Computed values

PdNi (C2/m) by PBE -> net magnetic moment 0.52 μB/atom
Fe2Pd3Ag3 (P4mm, tetragonal) by PBE -> volume 15.7 Å³/atom
GeSi2 (I-4m2, tetragonal) by GW (G0W0 from PBE) -> calculated band gap 1.01 eV
Bi2Ga4Se6Te3, sheet by PBE -> work function 5.36 eV
hcp magnesium metal, -2.4% biaxial strain in the (11-20) plane, other dimensions held by PBEsol (remark: without LO-TO splitting) -> highest zone-center phonon frequency 280 cm-1; vs experiment: unstrained Mg (hcp, P63/mmc): highest zone-centre phonon 7.23 THz (290 K, Γ3+ mode, from force-constant fit to measured phonon data)
ScGa2AlO6 (R3), R3 order with 54% unlike pairs by SevenNet-l3i5 (machine-learned potential) -> volume 10.2 Å³/atom
Li3LaPAs (P3m1, trigonal) by AM05 -> volume 18.3 Å³/atom
chromium mononitride (CrN) (I4/mmm, tetragonal), -1% biaxial strain in the (001) plane by PBEsol -> strain normal to the (001) plane 0.286 %
LaF3 (P63/m) by PBE -> calculated smallest direct gap 6.529 eV; vs experiment: LaF3 (P-3c1): band gap 9.7 eV
hcp Ru (P63/mmc), -0.5% biaxial strain in the (0001) plane by GFN1-xTB (tight binding) (remark: without LO-TO splitting) -> highest zone-center phonon frequency 199 cm-1
Ba4SbNbS8 (C2/m, monoclinic), -2.4% uniaxial strain along [010] by PBE -> volume 27.7 Å³/atom
VCo2Al (Fm-3m, cubic) by LDA -> density of states within about 0.2 eV of the Fermi level 0.911 states/eV per atom, mean Fermi velocity 1.934 10⁵ m/s, spin polarisation near the Fermi level 29.46 %, largest spin moment on one atom 0.741 μB; vs experiment: ordered moment 0.92 μB (for Co)
KBiO2 (P4mm, tetragonal) by r²SCAN+D4 -> lowest optical phonon at the zone centre (negative if imaginary) 152.0 cm⁻¹
MoCoSi (F-43m) by PBE -> volume 14.3 Å³/atom
W3GeO8 (Pmmm, orthorhombic), on the lattice of Sn3GeO8 by r²SCAN+rVV10 -> calculated band gap 0.00 eV
NaYAsBr (P4/mmm, tetragonal), -3% biaxial strain in the (001) plane by PBEsol -> lowest optical phonon at the zone centre (negative if imaginary) 63.98 cm⁻¹
TaNbC2 (Imm2, orthorhombic) by PBE -> volume 11.6 Å³/atom
Rb3HI2 (P4/mmm, tetragonal) by PBE+D3(BJ) -> volume 47.3 Å³/atom
Al4P2AsSb (P-42m, tetragonal) by PBE -> elastic constant C13 49.80 GPa, elastic constant C33 104.6 GPa, elastic constant C44 49.87 GPa, Poisson's ratio (Hill average) 0.258, Vickers hardness (empirical estimate) 5.948 GPa, longitudinal speed of sound in a polycrystal 6.128 km/s
Ga4Al4N7Sb (Cm, monoclinic) by PET-OMat-S (machine-learned potential) -> bulk modulus 111 GPa
Ge2Sn3 (R-3m, rhombohedral) by r2SCAN -> volume 30.5 Å³/atom
Nb2TiN3 (I4/mmm, tetragonal), on the lattice of Hf2TiN3 by PBE -> density of states within about 0.2 eV of the Fermi level 0.505 states/eV per atom
Eu3Ru2Ge3 (Cmcm) by PBE+U -> formation energy -0.45 eV/atom
NiSnO3 (R-3) by AM05 (remark: doubtful: it includes the strain energy of another functional's geometry) -> formation energy -1.10 eV/atom
cadmium telluride (CdTe) by PBE -> shear modulus (Hill average) 13.35 GPa, Young's modulus (Hill average) 35.56 GPa, elastic constant C11 46.32 GPa, elastic constant C12 29.91 GPa, elastic constant C44 18.48 GPa; vs experiment: shear modulus 14.2 GPa, Young's modulus 37 GPa (zincblende), C11 56.2 GPa (zinc blende, 77 K), C12 38.4 GPa (zincblende, 77 K), C44 19.9 GPa (cubic, single crystal)
zirconium molybdate (ZrMo2O8), 2D sheet, +0.5% biaxial strain in its plane by PBE -> mean electron effective mass 0.66 m_e
2H-zinc sulphide, started as wurtzite by PET-OMAD-S (machine-learned potential) -> energy relative to the R3m structure 1.44 meV/atom
TiNbCN (R3m) by r2SCAN -> formation energy -1.27 eV/atom
MgSnO2 (Pmc2_1, orthorhombic), on the lattice of MgZnO2 by PBEsol -> density of states within about 0.2 eV of the Fermi level 0.023 states/eV per atom
HgAlO2 (R-3m) by PBEsol -> density 9.311 g/cm³, mean distance to the nearest neighbour 2.142 Å, lattice constant a 2.883 Å, lattice constant c 19.30 Å, mean distance from the Hg site to its 12 nearest neighbours 2.842 Å
Ni4Zn3Si3 (Pm) by PBEsol -> calculated band gap 0.00 eV
CdHgZnS3 (P3m1, trigonal) by PBE -> formation energy -0.49 eV/atom